DFT results

HfZrTi2Ge4 (P2/m), 2 + 2 superlattice by DFT (PBEsol) → atomic volume 17.0 Å³ per atom
TiSeS (P3m1), 3 + 3 superlattice by rev-vdW-DF2 → atomic volume 20.3 Å³ per atom
tetragonal ordered InAs0.25P0.25Sb0.5 (#111), superlattice with 1/1 periodicity by DFT (PBE) → atomic volume 32.1 Å³ per atom
tetragonal ordered Mg0.5Cd0.5SiP2 (#82) by r2SCAN meta-GGA → atomic volume 21.0 Å³ per atom
orthorhombic PbSiCSn (#31) by MACE-MPA-0 (machine-learned potential) → atomic volume 21.3 Å³ per atom
tetragonal ordered Al0.5Ga0.5P (#115), superlattice with 2/2 periodicity by GFN1-xTB (tight binding) → atomic volume 21.9 Å³ per atom
monoclinic CuAgPdSn (#4), superlattice with 2/2 periodicity by PET-OMat-S (machine-learned potential) → atomic volume 16.7 Å³ per atom
Cd3HgSe2Te2 (P3m1) by Stillinger-Weber (force field) → atomic volume 30.7 Å³ per atom
In2PBr (Pmn21) by DFT (PBEsol) → atomic volume 26.5 Å³ per atom
rock-salt HfN (Fm-3m) by DFT (PBE) → atomic volume 11.7 Å³ per atom; vs experiment: volume 11.53 Å³/atom (diffraction)
trigonal ordered AlAs0.5P0.5 (#156), superlattice with 3/3 periodicity by DFT (PBE) → atomic volume 22.2 Å³ per atom
Ir4Pd3Au3 (Pmmn), 2 + 2 superlattice by DFT (PBEsol) → atomic volume 15.0 Å³ per atom
rhombohedral HgHfO3 (#167) by DFT (PBE) → atomic volume 13.2 Å³ per atom
Zr2CS MAX phase (P63/mmc) by MACE-MPA-0 (machine-learned potential) → atomic volume 15.5 Å³ per atom; vs experiment: volume 15.12 Å³/atom (diffraction)
hexagonal RuOs (#187), superlattice with 1/1 periodicity by PW91 → atomic volume 14.1 Å³ per atom
tetragonal RbLiS (#129) by DFT (PBEsol) → atomic volume 22.9 Å³ per atom; vs experiment: volume 23.67 Å³/atom (diffraction)